- BiTaK2O6 (space group P4/mmm, No. 123): PBEsol average volume per atom 14 Å³/atom
- NbRuSr2O6 (space group C2/m, No. 12), uniaxially strained by -2% along [010]: PBEsol average volume per atom 12 Å³/atom
- vanadium dioxide (VO2) (space group Pbca, No. 61): PBEsol average volume per atom 10 Å³/atom; vs experimental value: VO2 (P21/c): volume 9.79 Å³/atom (diffraction)
- MgO (space group P4/mmm): LDA average volume per atom 15 Å³/atom; vs experimental value: MgO (Fm-3m): volume 9.35 Å³/atom (300 K, diffraction)
- PtMoSe4 (space group P-6m2, No. 187): vdW-DF-cx average volume per atom 21 Å³/atom
- rhodium monotelluride (RhTe) (space group Fm-3m, No. 225): PET-OMAD-S (machine-learned potential) average volume per atom 20 Å³/atom; vs experimental value: RhTe (P63/mmc): volume 19.51 Å³/atom (diffraction)
- molybdenum sulfide selenide (MoSeS) (space group C2/m, No. 12), biaxially strained by +1% in the (100) plane: PBE+D3(BJ) average volume per atom 19 Å³/atom
- NbTaLi2O6 (space group R3, No. 146), biaxially strained by -2.4% in the (0001) plane: PBE average volume per atom 10 Å³/atom
- Al2CuAg (space group P-6m2, No. 187): SevenNet-0 (machine-learned potential) average volume per atom 16 Å³/atom
- Zn2CdS3 (space group P3m1, No. 156), uniaxially strained by +3% along [11-20]: PBE average volume per atom 22 Å³/atom
- YIn4As3N8 (space group P3m1, No. 156): PBEsol average volume per atom 15 Å³/atom
- AlGa3P4 (space group R3m, No. 160), biaxially strained by +1.2% in the (0001) plane: PBE average volume per atom 21 Å³/atom